Simulation summary

Compound	Space group	System	Theory	Remark	Result	experimental value
In2N6Sc3Y	P3m1, No. 156	-	mBEEF	-	calculated widest band gap in the vicinity of the Fermi level 1.058 eV; calculated ε(lowest unoccupied) − ε(highest occupied) 1.058 eV	-
GeS2	Fdd2, No. 43	cobalt at the germanium position (site 1 of 2), 1 out of 12	GAM	-	calculated widest band gap in the vicinity of the Fermi level 0.997 eV; calculated ε(lowest unoccupied) − ε(highest occupied) 0.207 eV	undoped GeS2 (amorphous): optical gap = 3.07 eV (298 K, Tauc gap)
wurtzite-derived N2SiZn	-	-	DD-RSH-CAM	-	calculated widest band gap in the vicinity of the Fermi level 5.614 eV; calculated ε(lowest unoccupied) − ε(highest occupied) 5.614 eV	-
O6PbRuTe	P312, No. 149	neutral lithium in an interstitial position, 27 atoms/cell	PBE0	doubtful	calculated widest band gap in the vicinity of the Fermi level 1.201 eV; calculated ε(lowest unoccupied) − ε(highest occupied) 0.000 eV	-
As2Se3	-	sulfur at the selenium position (3-fold site) in a sheet, 1 out of 27	HSE	-	calculated widest band gap in the vicinity of the Fermi level 1.239 eV; calculated ε(lowest unoccupied) − ε(highest occupied) 1.239 eV	-
Se5Sn	C2/m, No. 12	lead at the tin position, 1 out of 6	HSE06+D3(BJ)	-	calculated widest band gap in the vicinity of the Fermi level 0.481 eV; calculated ε(lowest unoccupied) − ε(highest occupied) 0.481 eV	-
3R beta-CuCNS	R3m	Co substituting for Cu, 25% Co	HSE	-	calculated widest band gap in the vicinity of the Fermi level 2.873 eV; calculated ε(lowest unoccupied) − ε(highest occupied) 2.873 eV; M_tot per cell 2 Bohr magnetons; largest on-site spin moment 1.847 Bohr magnetons	undoped CuCNS (beta, hexagonal (rhombohedral), R3m): band gap = 3.6 eV (powder, UV-visible absorption)
SnGe8Si3	C2	Ga substituting for Ge (site 4 of 5), 1 in 24	GFN1-xTB (tight binding)	-	calculated widest band gap in the vicinity of the Fermi level 0.261 eV; calculated ε(lowest unoccupied) − ε(highest occupied) 0.000 eV	-
CuN2P	I-42d, No. 122	germanium at the nitrogen position, doped with 5% germanium	r²SCAN	-	calculated widest band gap in the vicinity of the Fermi level 0.793 eV; calculated ε(lowest unoccupied) − ε(highest occupied) 0.193 eV	-
murdochite-type Mg6MnO8	-	neutral oxygen self-interstitial, 30 atoms/cell	HSE	-	calculated widest band gap in the vicinity of the Fermi level 3.312 eV; calculated ε(lowest unoccupied) − ε(highest occupied) 3.312 eV; M_tot per cell 6 Bohr magnetons; largest on-site spin moment 2.724 Bohr magnetons	-
chalcopyrite AgAlS2	I-42d, No. 122	iron at the aluminum position, doped with 25% iron	HSE	-	calculated widest band gap in the vicinity of the Fermi level 1.889 eV; calculated ε(lowest unoccupied) − ε(highest occupied) 1.889 eV; M_tot per cell 5 Bohr magnetons; largest on-site spin moment 3.904 Bohr magnetons	undoped AgAlS2 (chalcopyrite, I-42d): band gap = 3.13 eV
Sb2SeTe2	P-1, No. 2	bromine at the selenium position (6-fold site), 1 out of 6	HSE06+D3(BJ)	-	calculated widest band gap in the vicinity of the Fermi level 0.261 eV; calculated ε(lowest unoccupied) − ε(highest occupied) 0.000 eV	undoped Sb2SeTe2 (alloy, R-3m): band gap = 0.42 eV (98 K, FTIR)
ordered Ga0.125Al0.875P0.375As0.625	Pm, No. 6	zinc at the aluminum position (site 6 of 7), 1 out of 14	r²SCAN	-	calculated widest band gap in the vicinity of the Fermi level 1.565 eV; calculated ε(lowest unoccupied) − ε(highest occupied) 0.000 eV	-
CuS3SnY	Ama2, No. 40	-	optB88-vdW	-	calculated widest band gap in the vicinity of the Fermi level 1.375 eV; calculated ε(lowest unoccupied) − ε(highest occupied) 1.375 eV	-
ordered SnSi1.5Ge1.5C	C2, No. 5	neutral germanium-on-carbon antisite defect, 30 atoms/cell	HISS+SOC	-	calculated widest band gap in the vicinity of the Fermi level 0.747 eV; calculated ε(lowest unoccupied) − ε(highest occupied) 0.747 eV	-
Cd4S3Te3Zn2	P1, No. 1	neutral missing sulfur atom (next to 3 Cd and 1 Zn), 24 atoms/cell	LDA	-	calculated widest band gap in the vicinity of the Fermi level 0.527 eV; calculated ε(lowest unoccupied) − ε(highest occupied) 0.527 eV	-
C2SiTi	P63mc, No. 186	antimony at the titanium position, 1 out of 8	GGA-PBEsol	-	calculated widest band gap in the vicinity of the Fermi level 1.350 eV; calculated ε(lowest unoccupied) − ε(highest occupied) 0.000 eV	-
ordered Ga0.6Al0.4As0.8Sb0.2	Cm, No. 8	-	r2SCAN+D4	-	calculated widest band gap in the vicinity of the Fermi level 1.211 eV; calculated ε(lowest unoccupied) − ε(highest occupied) 1.211 eV	-
BrOSc	-	two-dimensional (2D) nanosheet	HSE	-	calculated widest band gap in the vicinity of the Fermi level 4.855 eV; calculated ε(lowest unoccupied) − ε(highest occupied) 4.855 eV	-
AgBiTe2	R-3m, No. 166	neutral missing silver atom, 28 atoms/cell	HSE	-	calculated widest band gap in the vicinity of the Fermi level 0.550 eV; calculated ε(lowest unoccupied) − ε(highest occupied) 0.000 eV	undoped AgBiTe2 (rocksalt (B1), Fm-3m): band gap = 0.3 eV
S2Se4Zr3	-	neutral sulfur-on-selenium antisite defect (site 2 of 2) in a sheet, 27 atoms/cell	HSE	-	calculated widest band gap in the vicinity of the Fermi level 1.514 eV; calculated ε(lowest unoccupied) − ε(highest occupied) 1.514 eV	-
Ba3O5V	I4/mcm, No. 140	neutral missing barium atom (10-fold site), 36 atoms/cell	PBE0	-	calculated widest band gap in the vicinity of the Fermi level 2.936 eV; calculated ε(lowest unoccupied) − ε(highest occupied) 2.936 eV; M_tot per cell 2 Bohr magnetons; largest on-site spin moment 0.904 Bohr magnetons	-
PNO	Cc	As substituting for N, 12.5% As	HSE	-	calculated widest band gap in the vicinity of the Fermi level 4.285 eV; calculated ε(lowest unoccupied) − ε(highest occupied) 4.285 eV	-
stannite-type Cu2HgSiTe4	-	gold at the copper position, 1 out of 8	evGW0@r2SCAN	-	calculated widest band gap in the vicinity of the Fermi level 0.342 eV; calculated ε(lowest unoccupied) − ε(highest occupied) 0.342 eV	-